Simulation summary

Compound  Symmetry  Case  lab value  Theory  Volume [Å³ per atom]
Ag4GaInZn2  Cmmm  ε_[001] = -0.75%, uniaxial  -  DFT (r2SCAN)  17.0
LiO6P2Ru  R3  -  -  DFT (r2SCAN)  16.2
Cu2ZnGeTe2Se2  P1  -  -  PET-MAD-S 1.6 (machine-learned potential)  24.4
Cd5Te6Zn  P31m  -  -  DFT-PBEsol  33.0
CoNiPtSi3  R3m  -  -  DFT-PBEsol  13.4
PtRh2Ru  P4/mmm  -  -  mBEEF  13.7
ordered Sn3.5Si1.5C2  R3m  -  -  DFT-PBEsol  19.3
Pt2CuAl  P4/mmm  -  -  optB86b-vdW  13.9
Ag2ZnSnS3Se  Cm  -  -  hybrid DFT (HSE06)  24.0
PdZr2  C2/m  -  PdZr2 (I4/mmm): volume = 19.87 Å³/atom (diffraction)  hybrid DFT (HSE06)  20.0
InY3Zn2  P4/mmm  -  -  vdW-DF2  25.6
Ca4ClF7  Pm  -  -  DFT (r2SCAN)  15.3
As2PbTe4  R-3m  -  -  DFT (LDA)  28.1
CoMoNb2  P4/mmm  -  -  SevenNet-l3i5 (machine-learned potential)  16.1
AuPt2Sc3  P4/mmm  -  -  OFR2  18.0
K3AuC4N4  R3c  -  -  DFT (r2SCAN)  20.1
AIS (AgInS2)  P-4m2  -  AgInS2 (R-3m): volume = 19.76 Å³/atom (diffraction)  SOGGA  23.5
PdTa  P4/nmm  under biaxial strain of -1.5% in the (001) plane  -  HISS  16.1
GaScIn2N4  Cm  -  -  hybrid DFT (HSE06)  11.4
magnesia (MgO)  I4/m  -  MgO (Fm-3m): volume = 9.35 Å³/atom (300 K, diffraction)  PET-OMat-S+D3(BJ) (machine-learned potential)  14.2
BeSSeTeZn2  Cm  -  -  hybrid DFT (HSE06)  21.8
LaLu3O4F4  Imm2  -  -  r2SCAN+D3(BJ)-ATM  13.5
AlGaN5Sc3  I4mm  -  -  SCAN  10.5
AlInGaBAs4  Pm  at 1.5 GPa  -  DFT (r2SCAN)  21.2